Calculated properties

Formula; Space group; System; Method; Remark; Result; experimental value
NiCu2Zn; P4/mmm; -; r2SCAN meta-GGA; -; "D(E) averaged from about 0.2 eV below to about 0.2 eV above EF 0.263 states/eV per atom; average Fermi velocity 6.988 10⁵ m/s"; -
Hf2Au3In3; Amm2; -; DFT (PBE); -; D(E) averaged from about 0.2 eV below to about 0.2 eV above EF 0.487 states/eV per atom; -
AgIn; P4/mmm; -; DFT (PBEsol); -; "D(E) averaged from about 0.2 eV below to about 0.2 eV above EF 0.332 states/eV per atom; average Fermi velocity 12.01 10⁵ m/s"; -
ordered Hf0.5Ti0.5N; P4/mmm; at 2 GPa; DFT (PBEsol); -; "D(E) averaged from about 0.2 eV below to about 0.2 eV above EF 0.389 states/eV per atom; average Fermi velocity 7.692 10⁵ m/s"; -
HfZrN2; P-6m2; on the lattice of HfNbN2; DFT (PBE); -; "D(E) averaged from about 0.2 eV below to about 0.2 eV above EF 0.298 states/eV per atom; average Fermi velocity 5.035 10⁵ m/s"; -
K2ReF4Cl2; P4/mmm; at 6 GPa; DFT (PBE); -; "D(E) averaged from about 0.2 eV below to about 0.2 eV above EF 0.404 states/eV per atom; degree of spin polarisation around EF -9.91 %; max. atomic spin moment ms 2.001 μ_B"; -
InGaAsBi; Pmm2; on the lattice of InGaAsSb; r2SCAN meta-GGA; doubtful; D(E) averaged from about 0.2 eV below to about 0.2 eV above EF 0.031 states/eV per atom; -
TeSe; P4/mmm; -; LDA (VWN); -; "D(E) averaged from about 0.2 eV below to about 0.2 eV above EF 0.528 states/eV per atom; average Fermi velocity 14.69 10⁵ m/s"; -
ordered W0.5Mo0.5Co; Cmmm; on the lattice of TaMoCo2; DFT (PBEsol); -; "D(E) averaged from about 0.2 eV below to about 0.2 eV above EF 0.707 states/eV per atom; average Fermi velocity 4.228 10⁵ m/s; max. atomic spin moment ms 0.000 μ_B"; -
SrVSb2; I4/mmm; -; optB88-vdW; not the ground state; "D(E) averaged from about 0.2 eV below to about 0.2 eV above EF 0.664 states/eV per atom; degree of spin polarisation around EF -19.63 %; max. atomic spin moment ms 0.448 μ_B"; -
dicobalt boride; I4/mcm; -; DFT-LDA; -; "D(E) averaged from about 0.2 eV below to about 0.2 eV above EF 1.109 states/eV per atom; degree of spin polarisation around EF -46.09 %; max. atomic spin moment ms 0.713 μ_B"; ordered moment = 0.81 μB (single crystal, for Co, magnetometry)
Ag3Cu2NiSn2; Amm2; -; r2SCAN meta-GGA; -; D(E) averaged from about 0.2 eV below to about 0.2 eV above EF 0.391 states/eV per atom; -
ordered ReS1.5Se0.5; -; nanosheet; DFT (PBEsol); doubtful: the cells may differ in a second way, such as a distortion that only some of them made, so their differences needn't come from the stated change; D(E) averaged from about 0.2 eV below to about 0.2 eV above EF 0.224 states/eV per atom; -
bcc iron; -; -; optB88-vdW; -; "D(E) averaged from about 0.2 eV below to about 0.2 eV above EF 0.991 states/eV per atom; average Fermi velocity 4.061 10⁵ m/s; degree of spin polarisation around EF 43.52 %; Voigt–Reuss–Hill shear modulus 86.69 GPa; aggregate Young's modulus Y (VRH) 226.2 GPa; C11 282.8 GPa"; shear modulus = 80 GPa (99.9+% purity), Young's modulus = 210 GPa (α, 293 K), C11 = 237 GPa (α, single crystal)
Ta3Hf2MnSb2; Pm; -; DFT (PBE); -; "D(E) averaged from about 0.2 eV below to about 0.2 eV above EF 0.715 states/eV per atom; degree of spin polarisation around EF -15.12 %; max. atomic spin moment ms 2.000 μ_B"; -
boron antimonide; P4/nmm; -; r2SCAN meta-GGA; doubtful; "D(E) averaged from about 0.2 eV below to about 0.2 eV above EF 0.314 states/eV per atom; average Fermi velocity 9.859 10⁵ m/s"; -